According to HSE, a fluorine substitutional on oxygen in orthorhombic LiH2OCl [Pmma] (1 of 8 replaced) has a calculated largest Eg near the Fermi energy of 6.131 eV and a calculated HOMO-LUMO gap of 0.000 eV.
Experiment gives MgZn3O4 (alloy, P63mc) a band gap of 3.83 eV (film, optical absorption). At the M06-SX level, a neutral Zn vacancy (site 1 of 3) in MgZn3O4 [P21/m] (32-atom cell) shows a calculated largest Eg near the Fermi energy of 2.967 eV, a calculated HOMO-LUMO gap of 0.000 eV, a net spin magnetisation per cell of 2 μB and a largest local spin magnetic moment μ_spin of 0.323 μB.
According to HSEsol, neutral sulfur on the selenium site (site 4 of 4) in monoclinic In8TeS3Se4 [Pm] (32 atoms/cell) has a calculated largest Eg near the Fermi energy of 1.220 eV and a calculated HOMO-LUMO gap of 1.220 eV.
According to HISS, a neutral Ne interstitial in Cs2V5O13 [I4mm] (40-atom cell) (remark: doubtful) has a calculated largest Eg near the Fermi energy of 3.303 eV.
At the HSE level, a gallium substitutional on tin (site 2 of 2) in a sheet of hafnium tin platinum selenide HfSn2PtSe8 (1 of 6 replaced) shows a calculated largest Eg near the Fermi energy of 1.393 eV and a calculated HOMO-LUMO gap of 0.000 eV.
At the vdW-DF level, neutral gallium on the boron site (site 1 of 2) in orthorhombic GaBAs2 [Fmm2] (32 atoms/cell) shows a calculated largest Eg near the Fermi energy of 0.860 eV and a calculated HOMO-LUMO gap of 0.860 eV.
According to HISS, a neutral Sr-on-Ru antisite in Sr2GdRuO6 [P21/c] (40-atom cell) (remark: not the ground state) has a calculated largest Eg near the Fermi energy of 1.035 eV, a calculated HOMO-LUMO gap of 0.017 eV, a net spin magnetisation per cell of 34 μB and a largest local spin magnetic moment μ_spin of 6.861 μB.
According to RS-DDH, an antimony substitutional on oxygen in monoclinic AgNCO [P21/m] (1 of 8 replaced) (remark: doubtful) has a calculated largest Eg near the Fermi energy of 1.900 eV.
According to rVV10, Te substituting for Br in HfCl2Br2 [P2/c] (1 in 12) has a calculated largest Eg near the Fermi energy of 1.544 eV and a calculated HOMO-LUMO gap of 0.241 eV.
At the DD-RSH-CAM level, orthorhombic ScSbTe3 [Pnma] shows a calculated largest Eg near the Fermi energy of 1.140 eV and a calculated HOMO-LUMO gap of 1.140 eV.
At the MVS level, a neutral Mg interstitial in MgZn3SeTe3 [Pmm2] (32-atom cell) shows a calculated largest Eg near the Fermi energy of 1.320 eV and a calculated HOMO-LUMO gap of 1.320 eV.
At the r²SCAN level, monoclinic Rb2OsF2Cl4 [C2/m] shows a calculated largest Eg near the Fermi energy of 0.941 eV and a calculated HOMO-LUMO gap of 0.925 eV.
According to r²SCAN50, monoclinic InAl5N3As3 [Cm] has a calculated largest Eg near the Fermi energy of 2.599 eV and a calculated HOMO-LUMO gap of 2.599 eV.
At the HSE level, a neutral In vacancy (site 1 of 2) in ScIn2AlN4 [P2/m] (32-atom cell) (remark: doubtful: the moment doesn't fit the electron count, so bands are partly filled on this k-mesh) shows a calculated largest Eg near the Fermi energy of 1.635 eV, a calculated HOMO-LUMO gap of 0.000 eV, a net spin magnetisation per cell of 2.25 μB and a largest local spin magnetic moment μ_spin of 0.297 μB.
At the r²SCAN+rVV10 level, an aluminum substitutional on zinc in orthorhombic magnesium cadmium zinc selenide MgCdZnSe3 [Imm2] (1 of 5 replaced) shows a calculated largest Eg near the Fermi energy of 1.783 eV and a calculated HOMO-LUMO gap of 0.000 eV.
At the LDA level, a phosphorus substitutional on tellurium (site 3 of 5) in rhombohedral gallium telluride Ga7Te10 [R32] (1 of 20 replaced) shows a calculated largest Eg near the Fermi energy of 0.704 eV and a calculated HOMO-LUMO gap of 0.000 eV.
At the LDA level, Cd substituting for Bi (site 2 of 2) in Bi2O2ClBr [P4mm] (1 in 8) shows a calculated largest Eg near the Fermi energy of 2.369 eV and a calculated HOMO-LUMO gap of 0.000 eV.
According to r²SCAN+rVV10, an arsenic substitutional on phosphorus (site 4 of 8) in monoclinic indium aluminum phosphide InAl7P8 [Cm] (1 of 24 replaced) has a calculated largest Eg near the Fermi energy of 1.268 eV and a calculated HOMO-LUMO gap of 1.268 eV.
At the LDA level, a neutral oxygen interstitial defect in monoclinic francium sodium bromide Fr2Na3Br5 [C2/m] (30 atoms/cell) shows a calculated largest Eg near the Fermi energy of 2.123 eV and a calculated HOMO-LUMO gap of 0.708 eV.
According to HSE, a lutetium substitutional on strontium (12-fold site) in tetragonal strontium bismuth oxide Sr5Bi2O2 [P4/mmm] (1 of 20 replaced) has a calculated largest Eg near the Fermi energy of 1.032 eV and a calculated HOMO-LUMO gap of 0.000 eV.
According to HSE, neutral mercury on the zinc site (site 1 of 2) in monoclinic mercury zinc sulfide Hg3Zn2S5 [Cm] (30 atoms/cell) has a calculated largest Eg near the Fermi energy of 0.818 eV and a calculated HOMO-LUMO gap of 0.818 eV.
According to evGW0@r²SCAN, monoclinic Na2HOBr [P21/m] has a calculated largest Eg near the Fermi energy of 6.700 eV and a calculated HOMO-LUMO gap of 6.700 eV.
When CdSnO3 (R-3) is measured, the band gap is 3.07 eV (ilmenite). At the LDA level, rhombohedral CdSnO3 shows a calculated largest Eg near the Fermi energy of 0.966 eV and a calculated HOMO-LUMO gap of 0.966 eV.
According to r²SCANh, a zinc substitutional on cadmium (site 1 of 2) in orthorhombic cadmium mercury telluride Cd2HgTe3 [Pmn21] (1 of 8 replaced) has a calculated largest Eg near the Fermi energy of 0.967 eV and a calculated HOMO-LUMO gap of 0.967 eV.
When undoped CdSiP2 (I-42d) is measured, the band gap is 2.2 eV. According to TM, a nickel substitutional on silicon in CdSiP2 chalcopyrite (1 of 8 replaced) has a calculated largest Eg near the Fermi energy of 0.747 eV and a calculated HOMO-LUMO gap of 0.000 eV.
According to HSE, a gallium substitutional on germanium in rhombohedral ZnCr2GeO6 [R3] (1 of 4 replaced) has a calculated largest Eg near the Fermi energy of 3.610 eV, a calculated HOMO-LUMO gap of 0.000 eV, a net spin magnetisation per cell of 23 μB and a largest local spin magnetic moment μ_spin of 2.886 μB.
When In0.75Ga0.25P (P63mc) is measured, the band gap is 1.6 eV (nanostructure, 10 K, photoluminescence assigned to band-to-band emission). According to HSEsol, orthorhombic indium gallium phosphide In3GaP4 [Pmm2] has a calculated largest Eg near the Fermi energy of 1.443 eV and a calculated HOMO-LUMO gap of 1.443 eV.
At the M06-SX level, a neutral O interstitial in Ca6TiO8 [Fm-3m] (30-atom cell) shows a calculated largest Eg near the Fermi energy of 5.416 eV and a calculated HOMO-LUMO gap of 5.416 eV.
At the r²SCAN50 level, a magnesium substitutional on zinc (next to 1 S and 3 Se) in monoclinic Cd2Zn3SSe4 [C2] (1 of 9 replaced) shows a calculated largest Eg near the Fermi energy of 4.694 eV and a calculated HOMO-LUMO gap of 4.694 eV.
In the lab, undoped SiC (6H, P63mc) shows a band gap of 3.03 eV (0 K, indirect). At the optB88-vdW level, Pd substituting for Si (site 3 of 3) in 6H-SiC [P63mc] (1 in 24) shows a calculated largest Eg near the Fermi energy of 0.420 eV and a calculated HOMO-LUMO gap of 0.084 eV.
At the HSE level, a lanthanum substitutional on cerium in rhombohedral potassium cerium sulfide KCeS2 [R-3m] (1 of 7 replaced) (remark: doubtful) shows a calculated largest Eg near the Fermi energy of 2.691 eV.
According to HSE, neutral arsenic on the indium site (site 6 of 7) in triclinic In7GaP3As5 [P1] (32 atoms/cell) has a calculated largest Eg near the Fermi energy of 0.254 eV and a calculated HOMO-LUMO gap of 0.254 eV.